Computed values

PET-MAD-S 1.6 (machine-learned potential) run on BaAgCl₆ (R3̄m) finished: bulk elastic modulus = 29 GPa
PET-OMAD-S (machine-learned potential) run on TiMo₂AlN₄ (P3m1) (remark: without LO-TO splitting) finished: highest Γ-point phonon frequency = 791 cm-1
HSE06 run on AgGa₃As₂Se₂ (P4̄m2), -1.2% biaxial strain in the (110) plane finished: out-of-plane strain ε_⊥ for the (110) orientation = 1.264 %
PBEsol run on hexagonal Ga2S3 (P61), +2% biaxial strain in the (11-20) plane finished: volume per atom = 22.0 Å^3/atom; vs experiment: unstrained Ga2S3 (Cc): volume = 21.34 Å³/atom (294 K, diffraction)
HSE06 run on Hg4SSeTe2 (I-42m), +2.4% uniaxial strain along [110] finished: volume per atom = 31.7 Å^3/atom
r²SCAN run on wurtzite BeSe, -1.5% biaxial strain in the (11-20) plane finished: a-axis length = 3.609 Å, lattice parameter c = 5.920 Å, density = 4.326 g/cc, mean nearest-neighbour (NN) spacing = 2.213 Å, smallest first-neighbour distance of selenium = 2.213 Å, largest Se–ligand distance in the first coordination shell = 2.228 Å; vs experiment: unstrained BeSe (sphalerite, F-43m): density = 4.315 g/cm³
rSCAN run on K₂AgTlI₄ (P2/m) (remark: doubtful: it includes the strain energy of another functional's geometry) finished: enthalpy of formation = -1.16 eV/atom
PET-OMAD-S (machine-learned potential) run on Ca₂CuSi (Fm3̄m) finished: lowest optical phonon frequency at Γ (imaginary shown as negative) = 70.46 cm-1
BEEF-vdW run on Sr₅Se₄Te (I4/m) (remark: doubtful) finished: electron effective mass = 0.41 mₑ
PET-OMat-S (machine-learned potential) run on GaAl5N6 (P3m1), -1% uniaxial strain along [0001] finished: E_strain = 1.373 meV/atom, uniaxial stress σ (positive in tension) = -4.006 GPa
r²SCAN run on Ga3AlP2As2 (P3m1), +2.4% uniaxial strain along [1-100], other dimensions held finished: lowest optical phonon frequency at Γ (imaginary shown as negative) = 53.77 cm-1
HSE06 run on Al₃GaP₂As₂ (Amm2) finished: highest Gamma-point phonon wavenumber of the calculated cell = 425.3 cm-1